Calculated properties

PBEsol gives Co3Zn in P-6m2 a bulk modulus K of 194 GPa.
LDA predicts that Hg₂Zn₃Te₅ in I-4m2, tetragonal has a theoretical energy gap of 0.31 eV.
HSE06 predicts that ZrVS₄ in Pc, monoclinic has a magnetic moment per atom of 0.17 μB per atom.
r2SCAN+D3(BJ) gives NaLi₃H₁₂Si₈O₂₄ in P1, triclinic (remark: doubtful: it includes the strain energy of another functional's geometry) a ΔHf of -2.21 eV per atom.
HSE06 gives a N substitutional on O in NaO in P6₃/mmc, hexagonal (1 out of 16) a total spin moment per cell of 1 μ_B and a largest atomic spin magnetic moment of 0.488 μ_B.
optPBE-vdW gives a (110)-oriented NbFeIrAl surface in F-43m, cubic (4.3 Å thin film) (remark: doubtful: it includes the strain energy of another functional's geometry) a surface energy per unit area of 2.17 J m-2.
MACE-MPA-0+D3(BJ) (machine-learned potential) gives a P substitutional on N (site 4 of 4) in In₅GaN₆ in R3, rhombohedral (1 out of 12) a substitutional energy of 0.56 eV.
r2SCAN+D3(BJ) predicts that an isolated sheet of WMo₂S₅Te in Cm, monoclinic (N = 2 layers) (remark: doubtful) has an IP of 4.52 eV.
HSE06 predicts that Cs2Rb4Au6SbAs3 in Pm has an E_onset (α = 10 μm⁻¹) of 2.306 eV, a R(589 nm) of 33.41 %, a RI at 589 nm of 3.720, an optical extinction coefficient at a wavelength of 589 nm of 0.259, a RI at 193 nm of 1.263 and an optical extinction coefficient at a wavelength of 193 nm of 1.299.
PET-OMat-S (machine-learned potential) predicts that CoPt₄ in R-3m, rhombohedral has a Hill-averaged shear modulus GH of 67.19 GPa, a VRH Young's modulus of 182.8 GPa, an elastic constant C11 of 351.6 GPa, an elastic constant C12 of 170.9 GPa, an elastic constant C13 of 151.1 GPa and an elastic constant C33 of 320.0 GPa.
r2SCAN-L predicts that Ti3AlC in Pm-3m has a volume per atom of 14.5 A^3/atom.
rVV10 predicts that a Sb substitutional on Ti in ZrTiSe₄ in P2/m, monoclinic (1 out of 4) has a N(E) within ~0.4 eV of EF of 0.305 states/eV per atom.
HSEsol gives RbFeMo2O8 in P-3 (remark: not the ground state) a largest atomic spin magnetic moment of 4.190 μ_B. When it is measured, the ordered moment is 3.9 μB (for Fe, 2 K, neutron diffraction).
r2SCAN predicts that a (10-10)-oriented GdAgSi surface in P-62m, hexagonal (12.1 Å thin film) (remark: doubtful: the k-mesh, or the interpolation on it, may be too coarse) has a workfunction of 2.82 eV.
PBEsol gives Zr₂Si₂TeS in P4mm, tetragonal a theoretical energy gap of 0.00 eV.
PET-OMat-S (machine-learned potential) predicts that the (10-10) surface of CrRu2 in P63/mmc (14.2 Å film) has a surface energy per unit area of 2.61 J m-2.
PBEsol+DMFT gives Pt₃PdS₈ in R-3m, rhombohedral a largest local d moment surviving at long times in the paramagnet of 0.012 μ_B and a max. instantaneous d moment of 1.008 μ_B.
r2SCAN+rVV10 gives a Fe substitutional on Mn in Ge₂MnSe₄ in R-3m, rhombohedral (1 out of 4) a substitutional energy of 1.25 eV.
vdW-DF-cx gives CsRb₄Br₅ in Immm, orthorhombic (remark: doubtful: it includes the strain energy of another functional's geometry) a ΔHf of -1.99 eV per atom.
r2SCAN+D4 gives a (100)-oriented AgIBr₂ surface in C2/m, monoclinic (11.0 Å thin film) a surface energy per unit area of 0.18 J m-2.
HSE06 predicts that a Cd substitutional on Zn (site 2 of 2) in MgZn₂O₃ in P2₁/m, monoclinic (1 out of 8) has a theoretical largest eigenvalue gap in the neighborhood of the Fermi level of 3.275 eV and a theoretical energy gap between occupied and unoccupied states of 3.275 eV. In experiments on MgZn2O3 (alloy, P63mc), the band gap is 3.99 eV (film, optical transmission).
PBEsol gives a P substitutional on Se (7-fold site) in Rb₂SrSn₂Se₄ in C2/m, monoclinic (1 out of 12) a theoretical largest eigenvalue gap in the neighborhood of the Fermi level of 0.597 eV and a theoretical energy gap between occupied and unoccupied states of 0.000 eV.
HSE06 gives Ni substituting for Pd (6-fold site) in LuPdAl in P31m (1 in 9) a N(E) within ~0.4 eV of EF of 0.518 states/eV per atom.
r2SCAN predicts that Y₄Ga₂SnGe₃ in Cm, monoclinic has a volume per atom of 22.5 A^3/atom.